compound; space group; case; observed; theory; remark; result
rhombohedral K4PI; R-3m, #166; -; -; GGA-PBEsol; doubtful: differences from other cells or methods may come from unequal k-meshes, smearings or other settings; bulk modulus 10 GPa
PbSrHf2O6; P4mm; -; -; GGA-PBEsol; -; calculated band gap 3.10 eV
LaPb3; Pm-3m; on the lattice of LaSn3; -; MACE-MPA-0 (machine-learned potential); without LO-TO splitting; highest zone-center phonon frequency 136 cm⁻¹
HfWN2; Imm2; -; -; r²SCAN; doubtful: it includes the strain energy of another functional's geometry; formation energy -0.97 eV per atom
tetragonal LaSi2TaO8; I-4m2, #119; -; -; GW (G0W0 from PBEsol); -; calculated smallest direct gap 5.064 eV
tetragonal Sb2GaAs3; I-4m2, #119; constrained to the In2GaAs3 lattice; -; GGA-PBEsol; -; density of states within about 0.2 eV of the Fermi level 0.455 states/eV per atom
cubic BaTiO3; Pm-3m; -; band gap 3.41 eV (thermal gap from high-temperature equilibrium conductivity (above 600 C), conductivity minimum vs PO2); HSEsol; -; calculated band gap 3.04 eV
trigonal yttrium indium nitride (Y2InN3); P-3m1, #164; -; -; GGA-PBEsol; doubtful; hole mass (harmonic mean over directions) 0.559 m_e
monoclinic CdSnSSe; Pm, #6; -; -; rev-vdW-DF2; -; "density 5.853 g/cm³; mean distance to the nearest neighbour 2.731 Å; lattice constant a 4.142 Å; lattice constant b 4.118 Å; lattice constant c 11.38 Å; β of the conventional cell 90.37 °"
L12 FeNi3; Pm-3m, #221; -; volume 11.14 Å³/atom (diffraction); GGA-PBE; -; volume 11.3 Å³ per atom
trigonal hafnium vanadium nitride (HfVN2); P3m1, #156; -; -; MACE-MPA-0 (machine-learned potential); -; volume 10.3 Å³ per atom
trigonal Zn6S5Te; P3m1, #156; -; -; SevenNet-l3i5 (machine-learned potential); -; bulk modulus 63 GPa